Simulation summary

LaSbTe [#129]; DFT (PBEsol); lattice constant a 4.362 Å; lattice constant c 9.478 Å; vs observed: a = 4.399, c = 9.566 Å (single crystal, 273 K, single-crystal X-ray diffraction)
chalcopyrite CdSnAs2 [I-42d], (110) surface, 4.3 Å film; DFT (r2SCAN); electron affinity 4.19 eV; vs observed: CdSnAs2 (I-42d): electron affinity = 4.9 eV
EuO, slab cut parallel to the (110) plane, about 9 Å thick, with Y for the outermost Eu; DFT (r2SCAN); largest spin moment on one atom 6.714 μB
Al2Mo3TiC2 [#156]; DFT (PBEsol); lattice constant a 3.003 Å; lattice constant c 13.42 Å
Hf2GeSiO8 [#12]; DFT-LDA (remark: doubtful); lattice constant a 9.116 Å
Ge3Si3N8 [#174], bismuth at the germanium position, 1 in 6; PET-OMat-S+D3(BJ) (machine-learned potential); substitution energy 4.97 eV
NbTaY2O8 [#5], neutral vacant yttrium site (site 1 of 2), 24-atom cell; DFT (PBEsol); mean outward shift of the defect site's first shell of neighbours 0.150 Å; largest shift of a host atom 0.282 Å
MoPI [P63mc], Se substituting for I, 12.5% Se; PBE+D3(BJ); lattice constant a 3.322 Å; lattice constant c 12.35 Å; mean distance from the doped site to its 3 nearest neighbours 2.548 Å; change in volume per atom -1.098 %
VNb3 (100) surface [#51], 9.6 Å film; DFT (PBE); computed band gap 0.00 eV
Cd2P3I [C2/c], (001) surface, 3.7 Å film; SCAN; computed band gap 1.58 eV; vs observed: bulk Cd2P3I (C2/c): band gap = 1.74 eV (powder)
In5AlN2Sb4 [Pm]; PET-OMAD-S (machine-learned potential); volume 25.8 Å³/atom
AlBN2 (010) surface [#8], 6.8 Å film; DFT (PBEsol); electron affinity 2.75 eV
Ni5Co2Fe [#6]; LAK; computed band gap 0.00 eV
Sr8H8Br7Cl [C2/m], middle pair; DFT (r2SCAN); computed widest gap near the Fermi level 4.312 eV; computed gap between filled and empty levels 4.312 eV
GaYSc2N4 [#47], neutral vacant gallium site, 32-atom cell; AM05 (remark: doubtful: the moment doesn't fit the electron count, so bands are partly filled on this k-mesh); net spin moment of the cell 0.508 μB; largest spin moment on one atom 0.046 μB
alpha-Sc (10-10) surface, 8.6 Å film; DFT (PBEsol); density of states within about 0.2 eV of the Fermi level 2.033 states/eV per atom
HfGeTe4 (110) surface [#36], 7.7 Å film; DFT (r2SCAN); electron affinity 4.35 eV
HfTa3C4 [R-3m], neutral Hf vacancy, 32-atom cell; DFT (PBE); density of states within about 0.4 eV of the Fermi level 0.282 states/eV per atom
stishovite (SiO2), (110) facet, 12.0 Å film; HSE06@PBE; ionization energy 9.37 eV; vs observed: SiO2 (amorphous): ionisation energy = 9.4 eV
zinc-blende CdS [F-43m], Se substituting for S, 1 in 16; HSE06@PBE; computed widest gap near the Fermi level 1.838 eV; computed gap between filled and empty levels 1.838 eV; vs observed: undoped CdS (sphalerite, F-43m): band gap = 2.42 eV (298 K)
Hf2TiCN2 [Imm2], (010) surface, 6.8 Å film; DFT (PBE); work function 2.76 eV
NiPdSi2 (010) surface [#31], 16.1 Å film; DFT-LDA; density of states within about 0.2 eV of the Fermi level 0.394 states/eV per atom
Nb2WV3C3 [R3]; DFT (PBEsol); energy of mixing from NbVC and WVC in the P3m1 structure -14.15 meV/atom
In4SbP3 [P-43m]; r2SCAN0; computed band gap 1.46 eV
Al4BiLa3O12 [#229]; MACE-MPA-0 (machine-learned potential) (remark: doubtful: the cell and its end members may not have kept one structure); energy of mixing from LaAlO3 and BiAlO3 in the Pm-3m structure 4.424 meV/atom
Ga2NAs (11-20) surface [#160], 5.4 Å film; DFT (PBE); work function 4.28 eV
In4Br3Cl, sheet; BLYP (remark: doubtful: the cell and its end members may not have kept one structure); energy of mixing from InCl and InBr as such sheets 3.502 meV/atom
GeSi3C3Sn [Pm]; DFT (r2SCAN); energy of formation 0.23 eV/atom
TiGeO4 (100) surface [#65], 9.6 Å film; DFT (PBEsol); mean distance to the nearest neighbour 1.860 Å; distance between the film's outermost nuclei 8.797 Å; shortest distance between two atoms 1.809 Å
pyrite-type RhTe2, iodine at the tellurium position, 1 in 16; DFT (PBEsol); substitution energy 0.43 eV
Zr2N [#136], neutral interstitial oxygen atom, 24-atom cell; DFT (PBEsol); density of states within about 0.4 eV of the Fermi level 0.489 states/eV per atom
IrRuO4 [#65], nitrogen at the oxygen position (next to 2 Ir and 1 Ru), under -1.5% of biaxial strain in the (100) plane ({110} on the underlying tetragonal axes), 1 in 16; DFT-LDA; density of states within about 0.4 eV of the Fermi level 0.490 states/eV per atom